First-principles data

Calculations on In₄SiC₄ in P6₃mc, no. 186 with r2SCAN meta-GGA yield a theoretical density of 6.324 g/cc, a mean nearest-neighbour (NN) spacing of 2.116 Å, a lattice constant a of 3.601 Å, a c lattice constant of 25.04 Å and a first-shell ⟨d⟩ at the In site of 2.296 Å.

With DFT (PBEsol), we obtain for cubic BaZrO3 in Pm-3m (started as Pm-3m) a theoretical density of 6.277 g/cc, a mean nearest-neighbour (NN) spacing of 2.264 Å, a lattice constant a of 4.182 Å and a shortest interatomic distance involving Zr of 2.091 Å. In experiments on BaZrO3 (Pm-3m), the density is 6.26 g/cm³ (cubic, theoretical density) and a = 4.193 Å (polycrystal, X-ray diffraction).

Calculations on LiHoO₂ in R3̄m, no. 166 with DFT (PBEsol) yield a theoretical density of 7.150 g/cc, a mean nearest-neighbour (NN) spacing of 2.267 Å, a lattice constant a of 3.319 Å, a c lattice constant of 14.89 Å and an average nearest-neighbor distance at the 6-coordinate Li site of 2.316 Å.

With DFT (PBEsol), we obtain for PrFeSi in P4/nmm, no. 129 a theoretical density of 7.338 g/cc, a mean nearest-neighbour (NN) spacing of 2.493 Å, a lattice constant a of 3.976 Å, a c lattice constant of 6.437 Å and an average nearest-neighbor distance at the 4-coordinate Fe site of 2.309 Å. In experiments on it, a = 4.072, c = 6.927 Å (PbFCl type).

Calculations on TiLiAu in I4mm with DFT (PBEsol) (remark: not the ground state) yield a theoretical density of 9.042 g/cc, a mean nearest-neighbour (NN) spacing of 2.696 Å, a lattice constant a of 3.297 Å, a c lattice constant of 8.508 Å and an average nearest-neighbor distance at the 10-coordinate Li site of 2.747 Å.

Calculations on BaAuLiGe₂ in I4̄m2, no. 119 with r2SCAN meta-GGA yield a theoretical density of 7.238 g/cc, a mean nearest-neighbour (NN) spacing of 2.774 Å, a lattice constant a of 4.571 Å, a c lattice constant of 10.69 Å and an average nearest-neighbor distance at the 4-coordinate Li site of 2.688 Å.

With r2SCAN meta-GGA, we obtain for LuV2O6 in C2/m a theoretical density of 4.980 g/cc, a mean nearest-neighbour (NN) spacing of 1.798 Å, a lattice constant a of 10.18 Å, a lattice constant b of 3.607 Å, a c lattice constant of 6.939 Å and a β (conventional cell) of 102.7 deg.

With DFT (PBEsol), we obtain for Fe₂InSi in P4/mmm, no. 123 (spins antiparallel between neighbouring (100) planes) a theoretical density of 8.408 g/cc and a mean nearest-neighbour (NN) spacing of 2.463 Å.

With DFT (PBEsol), we obtain for Cr₃NiP₄ in P1̄, no. 2 (remark: not the ground state) a theoretical density of 5.925 g/cc, a mean nearest-neighbour (NN) spacing of 2.273 Å, a lattice constant a of 6.064 Å, a lattice constant b of 6.091 Å and a c lattice constant of 6.634 Å.

Calculations on AuBSe₂ in I4̄2d, no. 122 with DFT (PBEsol) yield a theoretical density of 8.171 g/cc, a mean nearest-neighbour (NN) spacing of 2.208 Å, a lattice constant a of 5.572 Å, a c lattice constant of 9.574 Å and an average nearest-neighbor distance at the 4-coordinate Au site of 2.565 Å.

Calculations on ordered Hg₀.₇₅Zn₀.₂₅S₀.₅Te₀.₅ in P3m1, no. 156 with DFT (PBEsol) yield a theoretical density of 7.247 g/cc, a mean nearest-neighbour (NN) spacing of 2.535 Å, a lattice constant a of 4.298 Å and an average nearest-neighbor distance at the 4-coordinate Hg site of 2.671 Å.

With r2SCAN meta-GGA, we obtain for ordered CdSe₀.₈Te₀.₂ in Immm, no. 71 a theoretical density of 6.920 g/cc, a mean nearest-neighbour (NN) spacing of 2.828 Å, a lattice constant a of 4.065 Å, a lattice constant b of 5.793 Å, a c lattice constant of 20.49 Å and an average nearest-neighbor distance at the 6-coordinate Cd site of 2.891 Å.

With r2SCAN meta-GGA, we obtain for NbIrCuAl in P4₂/mmc, no. 131 a theoretical density of 10.62 g/cc and a mean nearest-neighbour (NN) spacing of 2.677 Å.

With r2SCAN meta-GGA, we obtain for ordered Nb₀.₅Ta₀.₅VC₂ in C2/m, no. 12 a theoretical density of 8.695 g/cc, a mean nearest-neighbour (NN) spacing of 2.143 Å, a lattice constant a of 10.07 Å, a lattice constant b of 3.071 Å, a c lattice constant of 5.318 Å and a β (conventional cell) of 100.1 deg.

With r2SCAN+rVV10, we obtain for GeSn₂S₃Se₃ in R3, no. 146 a theoretical density of 5.039 g/cc, a mean nearest-neighbour (NN) spacing of 2.522 Å, a lattice constant a of 6.356 Å, a c lattice constant of 18.18 Å and an average nearest-neighbor distance at the 6-coordinate Ge site of 2.507 Å.

With r2SCAN meta-GGA, we obtain for TaRu₂Ni₃Al₄ in P4mm, no. 99 a theoretical density of 8.524 g/cc, a mean nearest-neighbour (NN) spacing of 2.537 Å, a lattice constant a of 2.984 Å, a c lattice constant of 14.60 Å and an average nearest-neighbor distance at the 14-coordinate Ta site of 2.820 Å.